DFT results

LC-ωPBE gives magnesium telluride (R3m) (under an applied pressure of 2 GPa) a calculated lowest direct bandgap of 8.108 eV. In the lab, MgTe (F-43m) at ambient pressure shows a band gap of 3.6 eV.